Computed values

* CuAu-I ordered InGaAs2 (P-4m2), -0.8% biaxial strain in the (001) plane: CHGNet 0.3.0 (machine-learned potential) strain-induced change in total energy 0.197 meV/atom, avg. in-plane stress (+ = tension) -0.167 GPa
* Pt2SSe3 (Pm): PBE+D3(BJ) cell length a 4.787 Å, unit-cell edge length b 3.723 Å, lattice constant c 6.449 Å, D_calc 9.523 g cm⁻³, mean nearest-neighbour distance 2.466 Å
* YGa2AlO6 (R3): DFT (PBEsol) conduction-band effective mass 0.34 m_e
* NaI (Fm-3m): DFT (PBEsol) (remark: without LO-TO splitting) top zone-centre optical mode 118 cm^-1 [measured: NaI (Fm-3m): highest zone-centre phonon 115 cm⁻¹ (film, far-infrared transmission)]
* Ag3CrNi3O8 (R-3m): PBE+U cell length a 5.950 Å, lattice constant c 18.52 Å
* Al2Ga6Se7Te (P3m1), +1% (10-10) biaxial strain: PBEsol+D3(BJ) (remark: doubtful) conduction-band effective mass 0.45 m_e
* PdRuSi2 (Pmc21): DFT (PBE) formation energy -0.61 eV per atom
* In2SeS, sheet, +0.5% biaxial strain in its plane: DFT (r2SCAN) (remark: doubtful) IP 6.33 eV